First-principles data

crystal  space group  system  theory  remark  result  observed
BaPd2P2  P4/mmm, tetragonal  -  DFT (LDA)  doubtful  density of electronic states g(E) within roughly 0.2 eV on either side of the Fermi level 0.367 states/eV per atom  -
CuPSe2  R3m  -  SevenNet-0 (machine-learned potential)  -  frequency of the lowest Γ-point optical mode (negative values denote imaginary frequencies) 36.08 cm⁻¹  -
RbAu5  P6/mmm  -  r2SCAN+D3(BJ)  -  volume 21.6 A^3/atom  volume = 21.30 Å³/atom (diffraction)
Pb2SeTe  Pm, monoclinic  -1.5% (010) biaxial strain  DFT-r2SCAN  -  longest Se–neighbour distance in the first coordination sphere 3.209 Å; strain perpendicular to the (010) plane 0.995 %  -
WHfSTe3  -  free-standing 2D crystal  DFT-HSE06  doubtful: this k-mesh is coarse for a metal  work function φ 5.00 eV  -
ZrNbN2  Imma  -  DFT-PBE  -  formation energy from the elements -1.33 eV per atom  -
GaAl2PAs2  Cm, monoclinic  -1.5% (001) biaxial strain  GFN1-xTB (tight binding)  -  volume 21.7 A^3/atom  -
Nb8CN7  P-3m1, trigonal  sheared by +1.5% between the [1-100] and [0001] axes  DFT-PBE  -  density of electronic states g(E) within roughly 0.4 eV on either side of the Fermi level 0.274 states/eV per atom; strain-induced change in total energy 1.378 meV atom⁻¹; shearing stress 2.686 GPa  -